Within PET-MAD-S 1.6 (machine-learned potential), Cu3AsSe3S (R3m) (at 1 GPa) (remark: without LO-TO splitting) is found to have a highest-frequency Γ mode without LO–TO splitting of 301 1/cm. LaNiPdAs2 (I-4m2) (biaxially strained by +1.5% in the (110) plane, cell otherwise fixed) was studied in MACE-MPA-0 (machine-learned potential) (remark: without LO-TO splitting), where its highest-frequency Γ mode without LO–TO splitting equals 200 1/cm. ZnAl2S4 (zinc thioaluminate) (R-3m) was studied in HSE06+D3(BJ) (remark: without LO-TO splitting), where its highest-frequency Γ mode without LO–TO splitting equals 610 1/cm. In the lab, unstrained AlSb (F-43m) shows a highest zone-centre phonon of 319 cm⁻¹ (infrared reststrahlen reflectivity). Within MACE-MPA-0 (machine-learned potential), AlSb (P63/mmc) (-1% biaxial strain in the (0001) plane) (remark: without LO-TO splitting) is found to have a highest-frequency Γ mode without LO–TO splitting of 222 1/cm. Within PET-OMat-S (machine-learned potential), ZrSi2CGe2 (Imm2) (biaxially strained by +3% in the (100) plane, cell otherwise fixed) (remark: without LO-TO splitting) is found to have a highest-frequency Γ mode without LO–TO splitting of 697 1/cm. Within SevenNet-0 (machine-learned potential), CsCu2RhCl6 (R-3) (at 6 GPa) (remark: without LO-TO splitting) is found to have a highest-frequency Γ mode without LO–TO splitting of 295 1/cm. Within HSE, AgGa3As2Se2 (P-4m2) (biaxially strained by +2.4% in the (110) plane, cell otherwise fixed) (remark: without LO-TO splitting) is found to have a highest-frequency Γ mode without LO–TO splitting of 270 1/cm. MoPt2-type VPt2 (biaxial ε_∥ = -0.75%, (010) plane) was studied in r²SCAN (remark: without LO-TO splitting), where its highest-frequency Γ mode without LO–TO splitting equals 232 1/cm. Experimentally, SiS2 (bulk chain structure of edge-sharing tetrahedra, Ibam) at ambient pressure has a highest zone-centre phonon of 630 cm⁻¹ (Raman). SiS2 (P3221) (at 3 GPa) was studied in r²SCAN (remark: without LO-TO splitting), where its highest-frequency Γ mode without LO–TO splitting equals 561 1/cm. Sc4BiSb3Te4 (I4mm) (on the lattice of Sc4BiSb3Se4) was studied in GGA-PBEsol (remark: without LO-TO splitting), where its highest-frequency Γ mode without LO–TO splitting equals 287 1/cm. NbAu2 (P6/mmm) (at 4 GPa) was studied in optB86b-vdW (remark: without LO-TO splitting), where its highest-frequency Γ mode without LO–TO splitting equals 181 1/cm. When unstrained GaN (P63mc) is measured, the highest zone-centre phonon is 692 cm⁻¹ (300 K, inelastic x-ray scattering). wurtzite GaN (P63mc) (+1% biaxial strain in the (10-10) plane) was studied in HSE (remark: without LO-TO splitting), where its highest-frequency Γ mode without LO–TO splitting equals 690 1/cm. SrInN (P4/nmm) was studied in LDA (remark: without LO-TO splitting), where its highest-frequency Γ mode without LO–TO splitting equals 614 1/cm. Y6Ge3Se2S (C2/m) was studied in GGA-PBEsol (remark: without LO-TO splitting), where its highest-frequency Γ mode without LO–TO splitting equals 227 1/cm. CdSe (cadmium selenide) (P42/mnm) was studied in GGA-PBEsol (remark: without LO-TO splitting), where its highest-frequency Γ mode without LO–TO splitting equals 195 1/cm. Experiment gives unstrained BAs (zinc blende, F-43m) a highest zone-centre phonon of 698 cm⁻¹ (single crystal, 294 K, Raman spectroscopy). cubic boron arsenide (biaxial ε_∥ = -1%, (110) plane) was studied in HSE (remark: without LO-TO splitting), where its highest-frequency Γ mode without LO–TO splitting equals 738 1/cm. Within rigid-ion Morse (force field), Zn6ZrO8 (Fm-3m) (remark: without LO-TO splitting) is found to have a highest-frequency Γ mode without LO–TO splitting of 914 1/cm. BeZn2S3 (Imm2) was studied in r²SCAN+D3(BJ)-ATM (remark: without LO-TO splitting), where its highest-frequency Γ mode without LO–TO splitting equals 544 1/cm. Within PET-MAD-S 1.6 (machine-learned potential), CaAg2Ge2 (I4/mmm) (-2% uniaxial deformation along [110]) (remark: without LO-TO splitting) is found to have a highest-frequency Γ mode without LO–TO splitting of 263 1/cm. Nb2NiSi2 (Immm) was studied in MACE-MPA-0 (machine-learned potential) (remark: without LO-TO splitting), where its highest-frequency Γ mode without LO–TO splitting equals 392 1/cm. Within GGA-PBEsol, Sr2SiGeO6 (Fm-3m) (remark: without LO-TO splitting) is found to have a highest-frequency Γ mode without LO–TO splitting of 811 1/cm. Pb2SrS3 (P-3m1) was studied in r²SCAN (remark: without LO-TO splitting), where its highest-frequency Γ mode without LO–TO splitting equals 248 1/cm. Within PET-OMAD-S (machine-learned potential), CaPbSSe (R3m) (remark: without LO-TO splitting) is found to have a highest-frequency Γ mode without LO–TO splitting of 211 1/cm. Within r²SCAN, ZrNb3C2P2 (P3m1) (on the lattice of TiNb3C2P2) (remark: without LO-TO splitting) is found to have a highest-frequency Γ mode without LO–TO splitting of 638 1/cm. Within MACE-MPA-0 (machine-learned potential), Ni5Ag (P4/mmm) (in the unit cell of Ni5Cu) (remark: without LO-TO splitting) is found to have a highest-frequency Γ mode without LO–TO splitting of 305 1/cm. Within HSE12, MnCo (Pmma) (at 8 GPa) (remark: without LO-TO splitting) is found to have a highest-frequency Γ mode without LO–TO splitting of 343 1/cm. Co4ZrTaSi4 (Cmmm) (biaxially strained by +1.6% in the (001) plane, cell otherwise fixed) was studied in r²SCAN (remark: without LO-TO splitting), where its highest-frequency Γ mode without LO–TO splitting equals 513 1/cm. NiAs-type IrSn (P63/mmc) was studied in LDA (remark: without LO-TO splitting), where its highest-frequency Γ mode without LO–TO splitting equals 179 1/cm. MgInZr8Cu2 (I4/mmm) was studied in MACE-MPA-0 (machine-learned potential) (remark: without LO-TO splitting), where its highest-frequency Γ mode without LO–TO splitting equals 246 1/cm. In3GaAl2As6 (P3m1) was studied in r²SCAN (remark: without LO-TO splitting), where its highest-frequency Γ mode without LO–TO splitting equals 369 1/cm. Within GGA-PBEsol, MgZn3O4 (P-4m2) (remark: without LO-TO splitting) is found to have a highest-frequency Γ mode without LO–TO splitting of 595 1/cm. Hf2SiPTe2 (P-4m2) was studied in HSE06+D3(BJ) (remark: without LO-TO splitting), where its highest-frequency Γ mode without LO–TO splitting equals 388 1/cm.